Crystal, Symmetry, System, expt., Method, Remark, Result
NiAl4GeO9, Cc, (041) surface, -, r2SCAN+U, may be polar, E_surf 2.0 J/m2
ullmannite-type IrBiS, -, -, -, DD-r2SCANH with spin-orbit coupling, -, computed bandgap 1.0 eV
AuSrRbTe, No. 123, -, -, r2SCAN, -, mass per unit volume 5.26 g/cm^3; E_hull (compound itself excluded from the hull) 191 meV/atom; cohesive energy per atom 3.13 eV per atom
In3GaO6, R3, -, -, HSE06, -, magnetic moment 0.0 Bohr magnetons per atom
RhNi₂Ge₃ (111), No. 65, spin polarisation off, -, r2SCAN, -, E_surf 1.4 J/m2
Ta₂Cd₄O₉, No. 165, -, -, r2SCAN, -, shear modulus 35 GPa; tensile modulus 97 GPa
PtCs₂Ge₃, No. 193, spin polarisation off, -, r2SCAN+rVV10, -, E_form -0.3 eV per atom
KInP2, P212121, -, -, HSE06, -, computed bandgap 1.8 eV
Ta₃InS₆ (0001), No. 155, -, -, r2SCAN+rVV10, -, E_surf 0.2 J/m2
KGe₂SiP₃, No. 26, -, -, HSE06, -, computed bandgap 2.2 eV
AgC₄N₃, No. 46, -, -, r2SCAN+rVV10, -, atomic volume 15 Å³/atom
SnCaO₃, No. 62, -, volume 12.42 Å³/atom (diffraction), HSE06, -, atomic volume 12 Å³/atom
Ca6SnO8, P63/mmc, -, -, HSE06, -, "computed smallest direct band-gap energy E_g,dir 4.67 eV; mass per unit volume 3.74 g/cm^3; E_hull (compound itself excluded from the hull) 39 meV/atom"
Ba3Pb2O3, Cmcm, (100) surface, -, RPBE, relaxed again to a volume 8% larger than its try's, E_ad of H using RPBE 0.59 eV
Be₃ZnCd₄S₈, No. 5, -, -, r2SCAN+rVV10, -, bulk modulus 76 GPa
SnZr₄B₂N₂ (10-11), No. 187, -, -, r2SCAN, -, E_surf 1.8 J/m2
Au₁₃AgCu₈Pd₂, No. 35, -, -, r2SCAN, -, atomic volume 15 Å³/atom
Zr5Si3C, P63/mcm, (10-10) surface, -, r2SCAN, -, vacuum work function 4.4 eV
L21 AlMnCo₂, -, -, -, r2SCAN, -, bulk modulus 197 GPa
WRe3C2, P-6m2, (10-13) surface, -, r2SCAN, -, E_surf 3.9 J/m2
Mo₃LiO₂N₂ (101), No. 11, -, -, r2SCAN, perhaps lowered by a distortion, E_surf 2.2 J/m2
Fe₂Mn₆V₇, No. 123, -, -, r2SCAN, -, shear modulus 88 GPa; tensile modulus 204 GPa
Li₃Ge, No. 166, -, -, r2SCAN, -, E_form -0.4 eV per atom
Zr₁₂Li₂₃N₂₃, No. 146, "neutral vacancy on the N sublattice, N-rich", -, r2SCAN, -, E_form 4.2 eV